MACE-MPA-0 (machine-learned potential) gives CdAlGaS<sub>4</sub> (cadmium aluminum gallium sulfide) (space group I-4, #82) (-2% biaxial strain parallel to (110)) a cell volume per atom of 23 Å³/atom.
SCAN predicts that fluorite TiO<sub>2</sub> has a cell volume per atom of 9 Å³/atom. When TiO2 (P42/mnm) is measured, the volume is 10.41 Å³/atom (diffraction).
DFT-PBE predicts that the Fe-Co-Ni-Pb compound FeCoNiPb (space group F-43m, #216) has a cell volume per atom of 14 Å³/atom.
DFT-PBE gives B2 MgAu a cell volume per atom of 18 Å³/atom. Experiment gives it a volume of 17.31 Å³/atom (diffraction).
PBEsol+D3(BJ) gives LiCuO (lithium copper oxide) (space group I4/mmm, #139) a cell volume per atom of 11 Å³/atom. When it is measured, the volume is 11.50 Å³/atom (diffraction).
PET-OMat-S (machine-learned potential) predicts that the Pd-Ag-Cu compound Pd<sub>2</sub>AgCu (space group Fm-3m, #225) has a cell volume per atom of 15 Å³/atom.
rev-vdW-DF2 gives HfTaNbC<sub>3</sub> (hafnium tantalum niobium carbide) (space group P3m1, #156) (under uniaxial strain of -3% in the [0001] direction) a cell volume per atom of 11 Å³/atom.
DFT-PBE gives Sn2GeSi7 (space group Cm) (-2% biaxial strain in the (010) plane) a cell volume per atom of 23 Å³/atom.
PET-OMAD-S (machine-learned potential) gives GeSi<sub>2</sub> (space group P3m1, #156) a cell volume per atom of 21 Å³/atom.
DFT-r2SCAN predicts that Ni3N (space group P6322) has a cell volume per atom of 10 Å³/atom.
DFT-PBE gives Ba<sub>2</sub>SnVO<sub>6</sub> (barium tin vanadium oxide) (space group P4/mmm, #123) a cell volume per atom of 14 Å³/atom.
DFT-PBEsol gives LaCuOSe (space group P4/nmm) a cell volume per atom of 17 Å³/atom. Experiment gives LaCuOSe (P4/nmm) a volume of 18.19 Å³/atom (diffraction).
PET-MAD-S 1.6 (machine-learned potential) gives ordered ZnS<sub>0.5</sub>Te<sub>0.5</sub> (space group P3m1, #156) a cell volume per atom of 24 Å³/atom.
PET-OMAD-S (machine-learned potential) gives ZrTaTi2Si4 (space group Cmmm) (-0.5% uniaxial strain along [100]) a cell volume per atom of 15 Å³/atom.
GFN1-xTB (tight binding) gives fluorite-type CoSi<sub>2</sub> (space group Fm-3m, #225) a cell volume per atom of 14 Å³/atom. When it is measured, the volume is 12.87 Å³/atom (diffraction).
DFT-PBE gives the Co-Al compound CoAl (space group R-3m, #166) (↑↓↑↓ spin stacking of (0001) planes) a cell volume per atom of 12 Å³/atom.
PBE+D3 predicts that GaAl<sub>2</sub>Sb<sub>3</sub> (gallium aluminum antimonide) (space group P3m1, #156) has a cell volume per atom of 30 Å³/atom.
PET-OMat-S (machine-learned potential) gives Pb<sub>2</sub>TiNbO<sub>6</sub> (lead titanium niobium oxide) (space group P4/mmm, #123) a cell volume per atom of 13 Å³/atom.
SevenNet-0 (machine-learned potential) gives Hg<sub>3</sub>S<sub>2</sub>Te (space group P3m1, #156) a cell volume per atom of 30 Å³/atom.
DFT-PBEsol predicts that NbVO5 (space group Pnma) has a cell volume per atom of 16 Å³/atom.
MACE-MPA-0 (machine-learned potential) predicts that ordered Sn<sub>0.5</sub>Ge<sub>0.5</sub> (space group Fmmm, #69) (+1.5% biaxial strain parallel to (001)) has a cell volume per atom of 24 Å³/atom.
DFT-PBE predicts that PbHg<sub>4</sub>S<sub>5</sub> (lead mercury sulfide) (space group Imm2, #44) has a cell volume per atom of 29 Å³/atom.
r2SCAN+D3(BJ) gives CsAu<sub>3</sub>SbCl (space group P3m1, #156) (remark: doubtful: it relaxed to a cell whose proportions differ from the given one's by over 8%) a cell volume per atom of 31 Å³/atom.
DFT-r2SCAN gives NbTaN2 (space group Imm2) a cell volume per atom of 11 Å³/atom.